First-principles data

AgCuN (P-6m2) by SevenNet-l3i5 (machine-learned potential) -> cell volume per atom 14.6 Å^3/atom
Sn2Si3C5 (R3m) by optB88-vdW -> DOS near EF (about ±0.2 eV) 0.148 states/eV per atom
FePt2Pd (P4/mmm) by EAM (force field) (remark: not the ground state) -> lowest optical-branch frequency at the BZ center (negative for an imaginary mode) 110.8 1/cm
ThCr2Si2-type Co2TlS2 by DFT (PBEsol) -> magnetization M 0.37 μ_B/atom [experimental value: net moment = 0.328 μB/atom (from the saturation magnetisation)]
C54-titanium disilicide, uniaxially strained by +1% along [001] by DFT (PBE) -> distance from Si to its farthest first-shell neighbor 2.797 angstrom, average lateral strain -0.143 %
FePtNi6 (Cmcm) by EAM (force field) -> shear modulus (VRH average) 72.53 GPa, polycrystalline Young's modulus (Hill) 193.0 GPa, Poisson's ratio (Voigt–Reuss–Hill average) 0.331, polycrystalline longitudinal sound velocity 5.048 km/s, polycrystalline shear wave velocity 2.539 km/s, Debye characteristic temperature from elastic data 379.7 K
SnPtSe4, 2D form, uniaxial ΔL/L0 = +2.4% along the in-plane direction orthogonal to a shortest lattice vector by DFT-LDA -> theoretical min. direct gap 1.155 eV
La2AuAgAl6 (P4mm) by DFT (PBEsol) -> cell volume per atom 20.6 Å^3/atom
Sc3InAl4N8 (R-3m) by DFT (PBE) -> cell volume per atom 10.2 Å^3/atom
S2SiO6 (P21/c) by HSE06@PBE -> theoretical bandgap energy 7.00 eV
SnGeO4 (I-4m2), uniaxially strained by -1.2% along [001] by HSE06@PBE -> theoretical bandgap energy 2.73 eV
Ir2Al9 (P21/c), uniaxially strained by -2.4% along [001] by r2SCAN+rVV10 -> DOS near EF (about ±0.4 eV) 0.199 states/eV per atom
WMo (Cmmm), (001) in-plane biaxial strain of -2% by DFT (PBEsol) -> cell volume per atom 15.1 Å^3/atom
SrCa3Zn2N4 (Amm2), +1.5% biaxial strain in the (001) plane by SevenNet-0 (machine-learned potential) -> energy relative to the unstrained structure 2.901 meV per atom, average in-plane stress (σxx + σyy)/2 (tensile > 0) 1.759 GPa
ZnGa2Se4 (zinc selenogallate) (Aem2) by DFT (PBEsol) -> ΔEf -0.61 eV per atom
Sr2TiRuO6 (P4/mcc) by MACE-MPA-0 (machine-learned potential) -> max. Γ phonon freq. (computed cell) 741.8 1/cm, total energy with respect to the I4/m-ordered phase 9.983 meV per atom
Co (Fm-3m) by DFT (PBE) -> magnetization M 1.62 μ_B/atom [experimental value: saturation moment per atom = 1.74 μB (fcc, saturation magnetization)]
α-tellurium(IV) oxide (P41212) by PET-OMat-S (machine-learned potential) -> cell volume per atom 15.8 Å^3/atom [experimental value: volume = 14.70 Å³/atom (diffraction)]
MnNi2O3 (Immm) by r2SCAN meta-GGA -> theoretical lowest unoccupied minus highest occupied band energy on the Brillouin-zone sampling grid (can exceed the band gap, 0 if smaller than 0.1 eV) 1.65 eV
BiSbTe3, sheet by SCAN -> theoretical min. direct gap 0.965 eV
Mg2RuRhNi4C2 (I4/mmm) by PET-OMat-S (machine-learned potential) -> lowest optical-branch frequency at the BZ center (negative for an imaginary mode) 87.69 1/cm
YIn4N5 (I4/m), (001) in-plane biaxial strain of +0.75% by GFN1-xTB (tight binding) (remark: doubtful: the cell isn't fully relaxed) -> energy relative to the unstrained structure 4.852 meV per atom, average in-plane stress (σxx + σyy)/2 (tensile > 0) 13.32 GPa
Pd3NiGe2Si2 (Pm), +1.5% axial strain along [100] at fixed cross-section by DFT (PBE) -> theoretical bandgap energy 0.00 eV
Cs2Pt3S2Se2 (Fmm2) by DFT (PBEsol) -> lowest optical-branch frequency at the BZ center (negative for an imaginary mode) 45.81 1/cm